## AlPt2Mo4Nb in P-4m2
r²SCAN results
density: 11.83 g/cm³
mean distance to the nearest neighbour: 2.542 Å
lattice constant a: 4.949 Å
lattice constant c: 5.123 Å
mean distance from the Al site to its 14 nearest neighbours: 2.894 Å

## NaCl-type SbAl
GGA-PBEsol results
density: 5.339 g/cm³
mean distance to the nearest neighbour: 2.849 Å
lattice constant a: 5.699 Å
mean distance from the Sb site to its 12 nearest neighbours: 3.439 Å
experiment: SbAl (zincblende, F-43m): density 4.22 g/cm³

## VWCu2 in Cmmm
r²SCAN results
density: 11.49 g/cm³
mean distance to the nearest neighbour: 2.575 Å
lattice constant a: 5.150 Å
lattice constant b: 7.743 Å
lattice constant c: 2.623 Å
mean distance from the Cu site to its 12 nearest neighbours: 2.646 Å

## Al3IrMg2 in R-3m
r²SCAN results
density: 5.366 g/cm³
mean distance to the nearest neighbour: 2.706 Å
lattice constant a: 5.257 Å
lattice constant c: 12.48 Å
mean distance from the Ir site to its 6 nearest neighbours: 2.575 Å

## HfO2 in Pbca
r²SCAN results
density: 8.928 g/cm³
mean distance to the nearest neighbour: 2.046 Å
lattice constant a: 5.526 Å
lattice constant b: 9.857 Å
lattice constant c: 5.750 Å
mean distance from the Hf site to its 6 nearest neighbours: 2.088 Å
experiment: a = 5.06, b = 10.017, c = 5.228 Å (diffraction, on the paper's own axes); HfO2 (phase not stated): density 10.108 g/cm³ (X-ray diffraction)

## PbSr3Se4 in P4/mmm
r²SCAN results
density: 5.340 g/cm³
mean distance to the nearest neighbour: 3.115 Å
lattice constant a: 4.418 Å
lattice constant c: 12.52 Å
mean distance from the Se site to its 6 nearest neighbours: 3.126 Å

## Cs4Sr4P2BiAs in I4mm
r²SCAN results
density: 3.991 g/cm³
mean distance to the nearest neighbour: 3.312 Å
lattice constant a: 7.783 Å
lattice constant c: 16.87 Å
mean distance from As to its 4 nearest neighbours: 3.119 Å
mean distance from Bi to its 4 nearest neighbours: 3.360 Å

## FeV5 in Cmmm
r²SCAN results
density: 6.850 g/cm³
mean distance to the nearest neighbour: 2.487 Å
lattice constant a: 4.201 Å
lattice constant b: 12.31 Å
lattice constant c: 2.912 Å
mean distance from the Fe site to its 14 nearest neighbours: 2.688 Å